Computed values

Pb4CdSnS6 (P-3m1) / N12 (remark: doubtful) / conduction-band effective mass: 0.19 mₑ
cubic Cd2AgSc (Fm-3m, no. 225), +0.8% (111) biaxial strain / SevenNet-l3i5 (machine-learned potential) / average volume per atom: 20.5 A^3/atom
tetragonal Ga2AgLiS4 (I-4, no. 82), at the lattice parameters of LiAgGa2Se4 / DFT (PBEsol) / static relative permittivity: 10.8
trigonal ordered Ba0.5Ca0.5ZnGe (P-3m1, no. 164) / DFT (PBEsol) / bulk modulus B_0: 49 GPa
rhombohedral CdBaS2O8 (R-3, no. 148) / DFT (PBEsol) / shear modulus (VRH average): 27.21 GPa / Hill Young's modulus E_H: 70.14 GPa / c11: 100.5 GPa / c12: 40.35 GPa / c13: 40.93 GPa
rhombohedral VO (vanadium(II) oxide) (R-3m, no. 166) / TM / average volume per atom: 8.9 A^3/atom; vs measured: VO (Fm-3m): volume = 8.74 Å³/atom (diffraction)
α-As2Te3 (C2/m) / mBJ / calculated VBM–CBM gap: 0.57 eV; vs measured: band gap = 1.0 eV (298 K)
cubic RuMoVTi (F-43m, no. 216) / SG4 / D(E) averaged from about 0.2 eV below to about 0.2 eV above E_F: 0.719 states/eV per atom / mean Fermi speed: 4.354 10⁵ m/s / shear modulus (VRH average): 101.5 GPa / Hill Young's modulus E_H: 266.2 GPa / c11: 421.5 GPa / c12: 142.7 GPa
cubic VAl3 (vanadium trialuminide) (Pm-3m, no. 221), under 12 GPa pressure / GW (G0W0 from PBEsol) / calculated VBM–CBM gap: 0.00 eV; vs measured: VAl3 (I4/mmm) at ambient pressure: band gap = 0 eV (metallic, no gap)
orthorhombic ordered Hg0.8Zn0.2S0.8Te0.2 (Imm2, no. 44) / HSE06 hybrid DFT / calculated VBM–CBM gap: 0.17 eV
tetragonal In2ZnLaAg (I-4m2, no. 119) / PBEsol+D3(BJ) / E_form: -0.33 eV per atom
hexagonal VTiB4 (P6/mmm, no. 191), superlattice with 1/1 periodicity / r2SCAN meta-GGA / ρ_calc: 4.841 g/cm3 / average nearest-neighbor distance: 1.934 Å / cell length a: 3.004 Å / unit-cell edge length c: 6.235 Å / average distance from Ti to its 12 nearest neighbors: 2.360 Å / average distance from V to its 12 nearest neighbors: 2.304 Å
orthorhombic ordered ScAs0.25Sb0.75 (Cmmm, no. 65) / DFT (PBEsol) (remark: without LO-TO splitting) / ω_max(Γ): 263 cm⁻¹
monoclinic AlCsS2 (C2/c, no. 15) / r2SCAN+SOC / E_form: -1.58 eV per atom
tetragonal Al3P2N (I-4m2, no. 119) / DFT (PBEsol) / calculated VBM–CBM gap: 0.80 eV
hexagonal Al3Nb2Hf2 (P6/mmm, no. 191) / HISS / average volume per atom: 17.8 A^3/atom
rhombohedral AlKSe2 (R-3m, no. 166) / r2SCAN meta-GGA / directionally averaged hole effective mass (harmonic mean): 0.570 mₑ
rhombohedral AlB4P5 (R3m, no. 160) / DFT (PBEsol) / E_form: -0.29 eV per atom
cubic GaIrTiSr (F-43m, no. 216) / SevenNet-l3i5 (machine-learned potential) / shear modulus (VRH average): 31.84 GPa / Hill Young's modulus E_H: 87.74 GPa / c11: 145.5 GPa / c12: 106.6 GPa / c44: 44.31 GPa / ν (Hill average): 0.378
rhombohedral Ge4MgSSe4 (R3m, no. 160) / HISS (remark: doubtful: it relaxed to a cell whose proportions differ from the given one's by over 8%) / conduction-band effective mass: 0.30 mₑ
Cu3Au-type Pt3Zr, +1.5% (001) biaxial strain / r2SCAN meta-GGA / ρ_calc: 17.02 g/cm3 / average nearest-neighbor distance: 2.844 Å / minimum distance from Pt to its nearest neighbors: 2.844 Å / longest Pt bond length in the first coordination shell: 2.887 Å / out-of-plane strain normal to (001): -1.512 %
rock-salt lead sulphide, uniaxial [110] strain of +1% / HSE06 hybrid DFT / average volume per atom: 26.7 A^3/atom; vs measured: unstrained PbS (Fm-3m): volume = 25.86 Å³/atom (120 K, diffraction)
InAu2Bi (Pm), at 4 GPa / DFT (PBEsol) / D(E) averaged from about 0.2 eV below to about 0.2 eV above E_F: 0.381 states/eV per atom / mean Fermi speed: 9.625 10⁵ m/s
BeHg4Se5 (I-4), +1% biaxial strain in the (001) plane / r2SCAN meta-GGA (remark: without LO-TO splitting) / ω_max(Γ): 431 cm⁻¹